Calculated properties

Q: What does r²SCAN give for Mg$_3$HgO$_4$ (space group C2/m)?
A: The directionally averaged hole effective mass (harmonic mean) is 1.229 m0.

Q: What does PBEsol give for CoPdSi$_2$ (space group Pmc2$_1$) (using the IrPdSi$_2$ cell parameters)?
A: The ρ(300 K) is 42.0 μΩ·cm.

Q: What does SevenNet-l3i5 (machine-learned potential) give for Sr$_6$SiGeO$_2$ (space group Imm2) (pressure: 2 GPa) (remark: without LO-TO splitting)?
A: The highest-frequency Γ mode without LO–TO splitting is 293 cm-1.

Task: estimate the r²SCAN result for half-Heusler ZrPtPb.
Answer: calculated density 12.13 g/cc, average nearest-neighbor distance ⟨d$_{NN}$⟩ 2.799 Å, a-axis lattice constant 6.465 Å and average distance from the Pb site to its 4 nearest neighbors 2.799 Å

Q: What does HISS give for Tl$_2$H$_2$I$_3$Br (space group Fmm2) ((001) in-plane biaxial strain of +0.5%)?
A: The computed direct band gap is 3.001 eV, the energy difference ΔE with respect to the unstrained lattice is 0.141 meV/atom and the average in-plane stress (σ$_{xx}$ + σ$_{yy}$)/2 (tensile > 0) is 0.135 GPa.

Task: estimate the PBEsol result for K$_2$NaLiSSe (space group Pmm2) ((100) in-plane biaxial strain of +1%, no out-of-plane cell relaxation).
Answer: static dielectric constant ε$_0$ 11.4

Task: estimate the HSE06 result for GeBi$_2$Te$_4$ (space group R-3m) (-2.4% uniaxial deformation along [1-100]).
Answer: computed E$_g$ 0.95 eV
When unstrained GeBi2Te4 (R-3m) is measured, the band gap is 0.18 eV.

Q: What does optB88-vdW give for TaReS$_2$Se$_2$ (space group P3m1) (remark: without LO-TO splitting)?
A: The highest-frequency Γ mode without LO–TO splitting is 369 cm-1.

Task: estimate the r2SCAN-L result for HgMg$_3$Se$_4$ (space group P-43m).
Answer: enthalpy of formation -1.08 eV/atom

Task: estimate the r²SCAN result for rhombohedral Al$_4$C$_3$ (-1.5% uniaxial deformation along [1-100]).
Answer: computed E$_g$ 1.51 eV
In experiments on unstrained Al4C3 (R-3m), the band gap is 3.0 eV (approximate value).

Task: estimate the HSE06 result for Hf4GaSi (space group I422).
Answer: average volume per atom 19.3 Å³/atom

Q: What does HSE06@PBE give for CaMg$_2$Sb$_2$ (space group P-3m1)?
A: The computed direct band gap is 1.991 eV.

Q: What does LDA give for Zr$_2$Se (space group P6$_3$/mmc)?
A: The average volume per atom is 20.6 Å³/atom.
Measurements on Zr2Se (Pnnm) find a volume of 19.98 Å³/atom (diffraction).

Task: estimate the HSE06 result for CuIn$_4$AlSe$_8$ (space group P-42m).
Answer: lowest zone-center optical phonon frequency (negative if imaginary) 44.74 cm-1

Q: What does r²SCAN give for PtPdAgGa (space group Cmm2)?
A: The average volume per atom is 15.3 Å³/atom.

Q: What does HSE06 give for Ba$_2$LaBiO$_6$ (space group C2/m) (under uniaxial strain of -4.5% in the [010] direction, other dimensions fixed) (remark: without LO-TO splitting)?
A: The highest-frequency Γ mode without LO–TO splitting is 712 cm-1.

Task: estimate the r2SCAN+D4 result for Ba2MgSeO6 (space group Fm-3m).
Answer: lowest zone-center optical phonon frequency (negative if imaginary) 140.5 cm-1, average high-frequency dielectric constant 4.030, orientationally averaged refractive index in the long-wavelength limit 2.008 and Δn (n$_e$ − n$_o$) 0.000

Q: What does HSE06 give for In$_4$PN$_2$Sb (space group P-4m2)?
A: The lowest zone-center optical phonon frequency (negative if imaginary) is 36.94 cm-1.

Q: What does rSCAN give for Sc$_2$TeSe (space group P-6m2) (+3% uniaxial deformation along [0001])?
A: The average volume per atom is 23.1 Å³/atom.

Task: estimate the r2SCAN+D3(BJ) result for ZrTiPt$_2$Si$_2$ (space group P-4m2) ((100) in-plane biaxial strain of -0.8%) (remark: without LO-TO splitting).
Answer: highest-frequency Γ mode without LO–TO splitting 371 cm-1

Task: estimate the r²SCAN result for Ag$_2$CuAsTe$_4$ (space group I-4) (remark: without LO-TO splitting).
Answer: highest-frequency Γ mode without LO–TO splitting 195 cm-1

Q: What does PBEsol give for Ti$_2$CSi (space group Pmc2$_1$)?
A: The average volume per atom is 11.6 Å³/atom.

Task: estimate the LAK result for CaMg$_3$Zn (space group I4mm).
Answer: electronic density of states near the Fermi level (within about 0.2 eV) 0.551 states/eV per atom

Task: estimate the HSE06 result for HfTi$_2$Mo (space group Immm).
Answer: average volume per atom 18.0 Å³/atom